Compound; Space group; System; Method; Remark; Calculated band gap Eg [eV]; measured
NiCu₂; No. 12; -; vdW-DF3-opt2; -; 0.00; -
V₅Pd; No. 65; 1.5 GPa; HSE06; -; 0.00; -
Pd₃Au; No. 139; biaxial ε∥ = -2.25%, (100) plane; PBEsol+DMFT; -; 0.00; -
TiVSn2O8; Immm; -; HSE06; -; 3.02; -
AgYPd₂; No. 123; -; r2SCAN+rVV10; -; 0.00; -
Zn₂PbSiN₄; No. 6; -; optB88-vdW; -; 0.00; -
ZnHOF; No. 31; -; HSE06; -; 4.86; ZnHOF (Pna21): optical gap = 3.6 eV (298 K, direct transition assumed, UV-Vis Tauc plot)
Na₃AgCl₃Br; No. 221; -; WC; -; 1.59; -
HfZrMoAu; P4mm; on the lattice of HfZrMoRh; HSE06; -; 0.00; -
Ag₂UO₄; No. 139; -; HISS+SOC; -; 3.31; -
HfPt₂; No. 63; -; HSE06; -; 0.00; -
GaAl₂N₃; No. 9; -; HISS; -; 5.28; GaAl2N3 (alloy, P63mc): band gap = 4.87 eV (film, optical transmittance and reflectance)
SrLiZn; No. 129; -; HSE06; doubtful: it relaxed to a cell whose proportions differ from the given one's by over 8%; 0.00; -
Ti₂HfZn; No. 139; -; PBEsol; -; 0.00; -
MgY₂F₈; No. 12; [010] axis strained uniaxially by +1.5%; r2SCAN+D3(BJ)-ATM; -; 8.18; -
ReCoB₂; No. 38; -; BLYP; -; 0.00; -